1. TlCu₂S₂ (I4/mmm, No. 139): DFT (r2SCAN) average volume per atom 19.2 Å³/atom; vs measured: volume = 19.09 Å³/atom (diffraction)
2. Ag₅Sb (Cmmm, No. 65): r2SCAN+rVV10 average volume per atom 18.3 Å³/atom